cubic Ir7Mn4Ge6 (space group Im-3m, cubic)
functional: HSE
remark: not the ground state
mean density of states in a window of roughly ±0.4 eV centred on EF: 0.257 states/eV per atom
degree of spin polarisation around EF: 53.69 %
largest single-site spin moment (m_max): 4.439 Bohr magnetons
expt.: ordered moment 4.11 μB (for Mn, 10 K, neutron powder diffraction)

hexagonal InIrHf (space group P-62m, hexagonal), V_Hf^{0}, 27-atom simulation cell
functional: HSE
mean density of states in a window of roughly ±0.4 eV centred on EF: 0.415 states/eV per atom

orthorhombic SnGa2Y5 (space group Fmmm, orthorhombic), V_Y^{0} (3-fold site), 32-atom simulation cell
functional: HISS
mean density of states in a window of roughly ±0.4 eV centred on EF: 0.549 states/eV per atom

tetragonal ZnPdLa2As2O2 (space group P-4m2, tetragonal), Sn_As, sublattice concentration 1/8
functional: HSE
mean density of states in a window of roughly ±0.4 eV centred on EF: 0.203 states/eV per atom

orthorhombic NiLa2O4 (space group Cmce, orthorhombic), Sc_La, Sc doping level: 12.5%
functional: GGA-PBEsol
remark: doubtful
mean density of states in a window of roughly ±0.4 eV centred on EF: 0.200 states/eV per atom
degree of spin polarisation around EF: -12.17 %
net magnetic moment of the simulation cell (spin only): 1.977 Bohr magnetons
largest single-site spin moment (m_max): 1.268 Bohr magnetons

cubic SnTa3 (space group Pm-3n, cubic), Ni_Sn, sublattice concentration 1/8
functional: HSE
mean density of states in a window of roughly ±0.4 eV centred on EF: 0.823 states/eV per atom

Ti3Ir2Ga3 (space group P-62m), neutral Ga-on-Ti antisite, 24-atom cell
functional: TASK
mean density of states in a window of roughly ±0.4 eV centred on EF: 0.386 states/eV per atom

hexagonal PdNbGe (space group P-62m, hexagonal), H_i^{0}, 27-atom simulation cell
functional: MGGAC
mean density of states in a window of roughly ±0.4 eV centred on EF: 0.634 states/eV per atom

rhombohedral TiZr4C5 (space group R-3m, rhombohedral), Ti_Zr^{0} (site 1 of 2), 30-atom simulation cell
functional: r²SCAN
mean density of states in a window of roughly ±0.4 eV centred on EF: 0.146 states/eV per atom

rhombohedral Al4Ta2Ti8C5Cl (space group R3m, rhombohedral), middle pair
functional: r²SCAN
mean density of states in a window of roughly ±0.4 eV centred on EF: 0.408 states/eV per atom

Hf2TaNbGe2 (space group Immm), Zr substituting for Hf, 1 in 10
functional: GGA-PBEsol
mean density of states in a window of roughly ±0.4 eV centred on EF: 0.475 states/eV per atom

Ca2Pd5PtAl4 (space group Cmmm)
functional: GGA-PBEsol
remark: doubtful
mean density of states in a window of roughly ±0.4 eV centred on EF: 0.274 states/eV per atom

SrAuZnGa2 (space group I-4m2), neutral Au vacancy, 25-atom cell
functional: BEEF-vdW
mean density of states in a window of roughly ±0.4 eV centred on EF: 0.458 states/eV per atom

tetragonal La2Mg (space group I4/mmm, tetragonal), Sr_La, sublattice concentration 1/18
functional: GGA-PBEsol
mean density of states in a window of roughly ±0.4 eV centred on EF: 1.207 states/eV per atom

ZrTiMo2C4 (space group P-1), Ta substituting for Zr, 1 in 4
functional: optB88-vdW
mean density of states in a window of roughly ±0.4 eV centred on EF: 0.328 states/eV per atom

tetragonal AlMn (space group P4/mmm, tetragonal)
functional: r²SCAN
mean density of states in a window of roughly ±0.4 eV centred on EF: 0.504 states/eV per atom
degree of spin polarisation around EF: -44.48 %
largest single-site spin moment (m_max): 2.640 Bohr magnetons
expt.: AlMn (τ, P4/mmm): ordered moment 1.94 μB (for Mn)